Compound & Space group & Case & experimental value & Theory & Heat of formation [eV per atom] \\
\hline
MgNb2O4 & Cm & - & - & r2SCAN & -2.70 \\
CsHBr$_{2}$Cl$_{2}$ & C2/m & - & - & vdW-DF-cx & -0.94 \\
RbSbBr4 & Pnna & - & - & r2SCAN+rVV10 & -1.12 \\
BaAc$_{2}$PtO$_{5}$ & C2/m & - & - & r2SCAN & -2.64 \\
TiInSnB & P-3m1 & - & - & r2SCAN & -0.42 \\
Th2MgCu2P4 & R-3m & - & - & r2SCAN & -1.03 \\
LiNiSb & P4/nmm & - & - & r2SCAN & -0.41 \\
Ra$_{2}$SrCa & F-43m & - & - & PBEsol & 0.05 \\
Na$_{2}$PdBr$_{6}$ & P-31m & - & - & rev-vdW-DF2 & -0.74 \\
Sr3B2Se6 & Pnnm & - & - & r2SCAN+rVV10 & -1.31 \\
U$_{3}$Fe$_{3}$Sb$_{4}$ & I-43d & - & - & r2SCAN+rVV10 & -0.30 \\
NdTiO$_{2}$N & P2$_{1}$2$_{1}$2$_{1}$ & - & - & r2SCAN & -2.95 \\
ZnBe$_{2}$I$_{4}$Br$_{2}$ & I-42d & - & - & r2SCAN+rVV10 & -0.80 \\
NaZnNb$_{3}$O$_{9}$ & Cc & - & - & PBE0 & -2.52 \\
ScBe & Cmcm & - & - & r2SCAN & -0.01 \\
Pd2GaAl2 & P-3m1 & - & - & PBEsol & -0.71 \\
BaTlBi & P3m1 & - & - & r2SCAN+rVV10 & -0.76 \\
SnI$_{2}$ & P-3m1 & - & SnI2 (C2/m): formation enthalpy = -143 kJ/mol, or -0.494 eV/atom (298 K) & optB86b-vdW & -0.52 \\
Ca(N$_{3}$)$_{2}$ & Fddd & - & formation enthalpy = 0.06833 eV/atom (thermochemical measurement) & HSE06 & -0.06 \\
Hg$_{3}$RhSe$_{2}$F$_{5}$ & Cm & - & - & r2SCAN+D4 & -1.24 \\
Zr$_{5}$RuSb$_{3}$ & P-62m & spin polarization neglected & - & r2SCAN & -0.73 \\
ThRb2F6 & #189 & - & - & r2SCAN & -3.88 \\
KNaSO4 & P3m1 & - & - & r2SCAN & -2.00 \\
La3SbO7 & Cmcm & - & - & r2SCAN & -3.16 \\